First-principles data

Formula & Space group & Method & Calculated band gap [eV] & experiment \\
\hline
Ga35AlN36 & P3m1, #156 & r2SCANh & 3.19 & - \\
xenotime yttrium phosphate & - & r2SCAN & 6.59 & optical gap = 8.55 eV (powder, 7 K, exciton peak in VUV luminescence excitation spectrum) \\